First-principles data

1. rock-salt TiN (Fm-3m), +1% biaxial strain in the (110) plane: DFT (PBE) volume 9.8 Å³/atom [measured: unstrained TiN (Fm-3m): volume 9.49 Å³/atom (diffraction)]
2. 1T-HfSe2 (P-3m1), -3% biaxial strain in the (0001) plane: PBE+D3(BJ) lowest optical phonon at the zone centre (negative if imaginary) 111.6 cm⁻¹
3. AlGa2ScO6 (R3): DFT (r2SCAN) (remark: doubtful) hole mass (harmonic mean over directions) 1.855 m_e
4. boron nitride (BN) (P6_3/mmc): MS2 energy relative to the wurtzite structure 1860 meV/atom
5. ordered Ga0.5Al0.5As0.5Sb0.5 (P3m1), -1% (0001) biaxial strain: DFT (PBE) strain normal to the (0001) plane 0.413 %
6. IrLaSi3 (I4mm): DFT (PBE) density of states within about 0.2 eV of the Fermi level 0.316 states/eV per atom, Drude plasma energy (mean over directions) 3.894 eV, Drude plasma energy (in the basal plane) 3.909 eV, Drude plasma energy (along c) 3.865 eV, resistivity times mean free path, ρλ (mean over directions) 19.41 10⁻¹⁶ Ω m², resistivity times mean free path, ρλ (in the basal plane) 19.73 10⁻¹⁶ Ω m²
7. wurtzite Si0.5Ge0.5: DFT (PBE) lowest optical phonon at the zone centre (negative if imaginary) 74.41 cm⁻¹
8. PtSn3S8 (R-3m), +0.8% (0001) biaxial strain: HSE06@PBE (remark: doubtful: the step to a band edge, which was taken from another method's bands, may not hold here) theoretical band gap 1.79 eV
9. zinc telluride (ZnTe) (P6_422): PBE+D3(BJ) volume 25.4 Å³/atom [measured: ZnTe (F-43m): volume 28.08 Å³/atom (diffraction)]
10. ZnSc2O4 (Fd-3m): DFT (LDA) (remark: doubtful: it includes the strain energy of another functional's geometry) formation energy -3.25 eV/atom
11. ordered WS0.25Se1.75 (P3m1), uniaxial strain ε = +3.6% along [1-100]: PBE+D3(BJ) mean transverse strain -0.575 %
12. t-hafnium oxide: DFT (r2SCAN) volume 10.9 Å³/atom [measured: HfO2 (P21/c): volume 11.53 Å³/atom (diffraction)]
13. Al2In3Mn4O14 (P321): PBE+U largest spin moment on one atom 3.870 μB
14. D019 SnFe3, ferromagnetically ordered: AM05 density of states within about 0.2 eV of the Fermi level 0.652 states/eV per atom, spin polarisation near the Fermi level -5.48 %, largest spin moment on one atom 2.371 μB [measured: SnFe3 (P63/mmc): ordered moment 2.27 μB (single crystal, for Fe, 2 K, SQUID saturation magnetisation per Fe)]
15. γ-lithium metaborate, uniaxial strain ε = -1% along [001]: GW (G0W0 from PBE) theoretical smallest direct gap 10.01 eV [measured: unstrained LiBO2 (P21/c): optical gap 7.56 eV (vacuum-UV transmission cutoff)]
16. ZrTe (P-6m2), +1.5% biaxial strain in the (0001) plane, other dimensions held: MACE-MPA-0 (machine-learned potential) energy relative to the unstrained cell 6.694 meV/atom, mean in-plane stress, positive in tension 2.888 GPa
17. VZr2HfN2 (Amm2): DFT (PBEsol) volume 14.2 Å³/atom
18. tantalum pentoxide (Ta2O5) (Pmmn), external pressure of 10 GPa: HSE06@PBE theoretical band gap 4.06 eV [measured: Ta2O5 (Amm2) at ambient pressure: band gap 4.0 eV (powder, diffuse reflectance)]
19. Zn3Cd2MgO6 (Cm): DFT (PBEsol) hole mass (harmonic mean over directions) 0.356 m_e
20. GaCaGeH (P3m1), (0001)-plane biaxial strain: +2%, cell clamped out of plane: DFT (PBE) shortest distance from Ca to its first shell of neighbours 2.471 Å, longest distance from Ca to its first shell of neighbours 2.471 Å
21. SnCa2TeO6 (C2/m), +0.5% (001) biaxial strain: DFT (PBE) electron effective mass 0.45 m_e
22. ZnBe3Se4 (R3m), fixed Be3ZnS4 cell: DFT (PBEsol) (remark: without LO-TO splitting) highest zone-center phonon 669 cm-1
23. SnZnBr6, sheet, +4% equibiaxial in-plane strain: hybrid DFT (HSE06) theoretical smallest direct gap 3.172 eV
24. VBaO2S (Pmm2), +2.25% [010] uniaxial strain, lateral dimensions fixed: MACE-MPA-0 (machine-learned potential) (remark: doubtful: it relaxed to a cell whose proportions differ from the given one's by over 8%) energy relative to the unstrained cell 3.834 meV/atom, uniaxial stress, positive in tension 2.797 GPa
25. ordered Sc0.5In0.5N (P-4m2): DFT (PBE) bulk modulus 130 GPa
26. Cr3KO8 (C2/m), +2% [001] uniaxial strain, lateral dimensions fixed: CHGNet 0.3.0 (machine-learned potential) energy relative to the unstrained cell 0.613 meV/atom, uniaxial stress, positive in tension 0.577 GPa
27. Al2YLaO6 (P4/mmm), external pressure of 5 GPa: MACE-MPA-0+D3(BJ) (machine-learned potential) volume 10.2 Å³/atom
28. Re2Nb (I4/mmm): optB88-vdW density of states within about 0.2 eV of the Fermi level 0.828 states/eV per atom, shear modulus (Hill average) 122.8 GPa, Young's modulus (Hill average) 323.6 GPa, elastic constant C11 448.4 GPa, elastic constant C12 223.1 GPa, elastic constant C13 215.9 GPa
29. AlN (F-43m), at 3 GPa: DFT (PBEsol) theoretical band gap 3.20 eV [measured: AlN (zincblende, F-43m) at ambient pressure: band gap 5.4 eV (298 K)]
30. Al3GaIn2N6 (Cm), uniaxial strain ε = +2.4% along [100]: DFT (PBEsol) energy relative to the unstrained cell 4.923 meV/atom, uniaxial stress, positive in tension 5.510 GPa
31. Ta3Ga (Pm-3n): BLYP lowest optical phonon at the zone centre (negative if imaginary) -48.20 cm⁻¹
32. Nb2AlLiO6 (Pmm2), external pressure of 8 GPa: DFT (LDA) density of states within about 0.2 eV of the Fermi level 0.368 states/eV per atom